DFT results

Sulfur replacing selenium (site 2 of 2) in Pb2SeTe (space group P2/m, No. 10) (1 in 6) was studied in DD-r2SCANH (remark: doubtful: the cells may differ in a second way, such as a distortion that only some of them made, so their differences needn't come from the stated change), where its theoretical widest DOS gap near the Fermi level E_F equals 1.036 eV. As measured, undoped PbSe0.5Te0.5 (alloy, Fm-3m) has a band gap of 0.3 eV (300 K, optical gap). Sr2Pd4GeAs3 (space group P-4m2) was studied in HISS, where its density of states within about 0.4 eV of the Fermi energy equals 0.394 states/eV per atom.